Cs₂TlInCl₆ (space group #160), m/n superlattice, m = 2, n = 2 / PBE / formation energy -1.48 eV/atom
In2Al2As2BiSb (space group Pmm2), 2 + 2 superlattice / rSCAN (remark: doubtful: it includes the strain energy of another functional's geometry) / formation energy -0.27 eV/atom
TiMoS4 (space group P-6m2) / LDA (remark: doubtful: it includes the strain energy of another functional's geometry) / formation energy -1.19 eV/atom
CoNiPtCu3 (space group P3m1), 2 + 2 superlattice / MACE-MPA-0 (machine-learned potential) / formation energy 0.02 eV/atom
InSc₂AlO₆ (space group #146) / r2SCAN (remark: doubtful: it includes the strain energy of another functional's geometry) / formation energy -3.17 eV/atom
HfCo₂ (space group #227) / TPSS / formation energy -0.37 eV/atom [measured: formation enthalpy -118 kJ/mol (by direct synthesis calorimetry)]
MoSeTe, 2D sheet / r2SCAN (remark: doubtful: it includes the strain energy of another functional's geometry) / formation energy -0.50 eV/atom
TiVSiGe (space group #47), m/n superlattice, m = 2, n = 2 / PBEsol / formation energy -0.42 eV/atom
Ti₂WMoSi₄ (space group #25) / PBEsol / formation energy -0.42 eV/atom
TiVGe₂ (space group #71) / revTPSS (remark: doubtful: it includes the strain energy of another functional's geometry) / formation energy -0.44 eV/atom
FePdNi2 (space group Pmm2) / AM05 (remark: doubtful: it includes the strain energy of another functional's geometry) / formation energy -0.05 eV/atom
V₃Mn₃Sn₂ (space group #187) / r2SCAN (remark: doubtful: it includes the strain energy of another functional's geometry) / formation energy 0.06 eV/atom
TiNbCuRuAl₄ (space group #25), m/n superlattice, m = 1, n = 1 / LAK (remark: doubtful: it includes the strain energy of another functional's geometry) / formation energy -0.35 eV/atom
zinc metasilicate (space group #12) / PBEsol (remark: doubtful: it includes the strain energy of another functional's geometry) / formation energy -2.13 eV/atom [measured: ZnSiO3 (phase not stated): formation enthalpy -1262 kJ/mol]
SnGeSi₂O₈ (space group #6), m/n superlattice, m = 1, n = 1 / MACE-MPA-0+D3(BJ) (machine-learned potential) / formation energy -2.31 eV/atom
CrMoN2 (space group P3m1), 4 + 4 superlattice / LDA / formation energy -0.87 eV/atom
HfZrNbN3 (space group P3m1) / PBE / formation energy -1.46 eV/atom
Ge4S2TeSe (space group Pm), 1 + 1 superlattice / LDA (remark: doubtful: it includes the strain energy of another functional's geometry) / formation energy -0.33 eV/atom
AgPtCuAl (space group #123), m/n superlattice, m = 2, n = 2 / r2SCAN (remark: doubtful: it includes the strain energy of another functional's geometry) / formation energy -0.37 eV/atom
A15 niobium-germanium / MACE-MPA-0 (machine-learned potential) / formation energy -0.31 eV/atom
MnFeCoNi2 (space group Pm), 1 + 1 superlattice / r2SCAN (remark: doubtful: it includes the strain energy of another functional's geometry) / formation energy -0.03 eV/atom
TaNbN2 (space group P-6m2) / PBEsol / formation energy -1.37 eV/atom
In₂GaAlAs₄ (space group #115) / PET-MAD-S 1.6 (machine-learned potential) / formation energy -0.44 eV/atom
LaCeCu₂Sn₂ (space group #164), m/n superlattice, m = 1, n = 1 / PBE (remark: doubtful: it includes the strain energy of another functional's geometry) / formation energy -0.51 eV/atom